First-principles data

- rutile titanium dioxide, at 3 GPa: PBE hole mass (harmonic mean over directions) 2.949 m_e; vs measured: TiO2 (anatase, I41/amd) at ambient pressure: hole mass 0.8 m_e (298 K)
- Ga8Se7S (Pm): PET-OMAD-S+D3(BJ) (machine-learned potential) (remark: without LO-TO splitting) highest zone-center phonon frequency 323 cm-1
- NaTi2CSb (P4/mmm): WC (remark: doubtful: it includes the strain energy of another functional's geometry) formation energy -0.20 eV/atom
- NiAg3 (P4/mmm), -1.5% uniaxial strain along [110]: PBEsol mean transverse strain 0.648 %
- Bi2Sb2SeTe5, free-standing 2D crystal: HSE06+D3(BJ) electron affinity 4.32 eV
- Li6VCr2F18 (P-3m1): PBE+U net magnetic moment 0.18 μB/atom
- rock-salt LiCl (Fm-3m), +4.5% biaxial strain in the (110) plane, other dimensions held: PBE+D4 energy relative to the unstrained cell 16.45 meV/atom, mean in-plane stress, positive in tension 3.173 GPa
- MnAl (Pm-3m): LDA density of states within about 0.2 eV of the Fermi level 1.057 states/eV per atom, mean Fermi velocity 2.773 10⁵ m/s, spin polarisation near the Fermi level -81.57 %, largest spin moment on one atom 1.676 μB; vs measured: MnAl (τ, P4/mmm): ordered moment 1.94 μB (for Mn)
- Ru4PdNi3Si4 (Pm), -0.5% uniaxial strain along [010]: PBEsol density of states within about 0.4 eV of the Fermi level 0.715 states/eV per atom, energy relative to the unstrained cell 0.272 meV/atom, uniaxial stress, positive in tension -1.321 GPa
- MgHgZn2Te4 (P-4m2), -2.25% uniaxial strain along [100]: r2SCAN (remark: without LO-TO splitting) highest zone-center phonon frequency 288 cm-1
- YCuSe2 (P2_1/c), +1.5% biaxial strain in the (100) plane: PBEsol longest distance from Se to its first shell of neighbours 2.587 Å, strain normal to the (100) plane -1.598 %
- Ge5C3 (P3m1): PBE formation energy 0.50 eV/atom
- indium sulfide (R-3c): PBE0@PBE calculated smallest direct gap 2.303 eV; vs measured: In2S3 (β, I41/amd): smallest direct gap 2.03 eV (300 K, optical)
- strontium titanate (P4mm): rigid-ion Morse (force field) (remark: doubtful) bulk modulus 169 GPa; vs measured: SrTiO3 (Pm-3m): bulk modulus 176 GPa
- Ge2Ga2S5 (P-3m1): LDA formation energy -0.54 eV/atom
- iron monoantimonide (P6_3/mmc), no spin: PBEsol density of states within about 0.4 eV of the Fermi level 1.281 states/eV per atom, energy relative to the ferromagnetic start 114.8 meV per Fe atom
- BaSr2Cl6 (P-6), -4.5% biaxial strain in the (0001) plane, other dimensions held: r2SCAN mean electron effective mass 0.56 m_e
- Mg8S4Se3Te (P3m1), +0.75% biaxial strain in the (0001) plane: PBE volume 26.0 Å³/atom
- Ta3VO8 (Immm), at 20 GPa: PET-OMat-S (machine-learned potential) volume 11.0 Å³/atom
- Cs4ZnPAs (R3m): PBE calculated smallest direct gap 1.083 eV
- Pb3ZrTi2O9 (Pmm2): SevenNet-0+D3(BJ) (machine-learned potential) volume 13.7 Å³/atom
- orthorhombic barium fluoride (Pnma): HSE06@PBE calculated smallest direct gap 9.353 eV; vs measured: BaF2 (fluorite, Fm-3m): smallest direct gap 11.0 eV (single crystal, Γ15-Γ1 interband transition, above exciton peak, reflection spectra)
- BaMn2Ge2O8 (P-1): PBE+U largest spin moment on one atom 3.840 μB
- antiperovskite Sc3InB (Pm-3m), at 6 GPa: PET-OMat-S (machine-learned potential) volume 19.2 Å³/atom; vs measured: Sc3InB (Pm-3m) at ambient pressure: volume 18.96 Å³/atom (diffraction)
- Cu2AlGaO4 (P312): PBE+D3 mean electron effective mass 0.56 m_e
- TiTaRuCu (F-43m), -2.4% biaxial strain in the (001) plane: PET-OMAD-S (machine-learned potential) volume 14.8 Å³/atom
- Ag3AlO3 (R32): SevenNet-0 (machine-learned potential) formation energy -0.81 eV/atom
- Al2AsSb (R3m): PBEsol formation energy -0.24 eV/atom
- PZT 50/50 (P4/mmm): PBEsol formation energy -2.41 eV/atom
- Mg2TiGeO6 (R3), -0.5% uniaxial strain along [0001]: MACE-MPA-0+D3(BJ) (machine-learned potential) energy relative to the unstrained cell 0.192 meV/atom, uniaxial stress, positive in tension -1.220 GPa
- AlGa2P3 (Imm2), at 8 GPa: HSE06@PBE calculated band gap 2.13 eV
- HfZr2TiSi8 (Amm2): MACE-MPA-0 (machine-learned potential) (remark: without LO-TO splitting) highest zone-center phonon frequency 418 cm-1